DFT results

Task: estimate the r2SCAN+rVV10 result for RbNa3Tl (Cmmm) (remark: the magnetic order is undecided).
Answer: net magnetization 0.00 Bohr magnetons per atom

Task: estimate the DFT (r2SCAN) result for GeRuV2(131) surface (Ama2).
Answer: surface energy 2.38 J/m2

Task: estimate the DFT (r2SCAN) result for MgNiSc(10-10) surface (P-62m) (without spin polarization).
Answer: work function 3.29 eV

Task: estimate the r2SCAN+rVV10 result for Sc6SeTe2(101) surface (C2/m).
Answer: work function 3.10 eV

Task: estimate the DFT (r2SCAN) result for InNbO4 (P2/c).
Answer: V/N 12.1 A^3/atom
In the lab, it shows a volume of 11.96 Å³/atom (diffraction).

Q: What does r2SCANh give for Sc7In24GaS48 (R3)?
A: The formation energy from the elements is -1.07 eV per atom.

Task: estimate the DFT (r2SCAN) result for CuEr3In3Pd2 (P-62m).
Answer: bulk modulus 96 GPa

Q: What does r2SCAN+rVV10 give for CTh3Tl (Pm-3m)?
A: The V/N is 26.1 A^3/atom.

Task: estimate the DFT (PBEsol) result for Li3Nd3Te2O12 (Ia-3d).
Answer: shear modulus of elasticity 66 GPa and modulus of elasticity in tension 168 GPa

Q: What does DFT (r2SCAN) give for Al2Mo(11-20) surface (P6222) (remark: perhaps lowered by a distortion)?
A: The surface energy is 1.74 J/m2.

Task: estimate the r2SCAN, against HSE06's band edges result for Sb on Se's site in ZnBe2Se3 (Cc).
Answer: acceptor charge transition level referenced to the VBM 1.42 eV and depth ΔE of the deepest defect level from the closer of E_c and E_v 1.42 eV

Task: estimate the r2SCAN+rVV10 result for the (211) surface of CsCl-type SrTe (Pm-3m).
Answer: surface energy 0.49 J/m2